Crystal & System & measured & Method & Result \\
\hline
cooperite (PtS) & -1.6% biaxial strain in the (110) plane & unstrained PtS (P42/mmc): volume = 18.36 Å³/atom (diffraction) & HSE06 & volume 18.5 Å³/atom \\
L12 Ni$_3$Mn & -1% uniaxial strain along [110] & unstrained Ni3Mn (Pm-3m): saturation moment per atom = 1.015 μB (ordered, annealed 3 weeks at 470 C, extrapolated to infinite field and 0 K, specific magnetization) & HSE12s & magnetic moment 1.80 μB/atom \\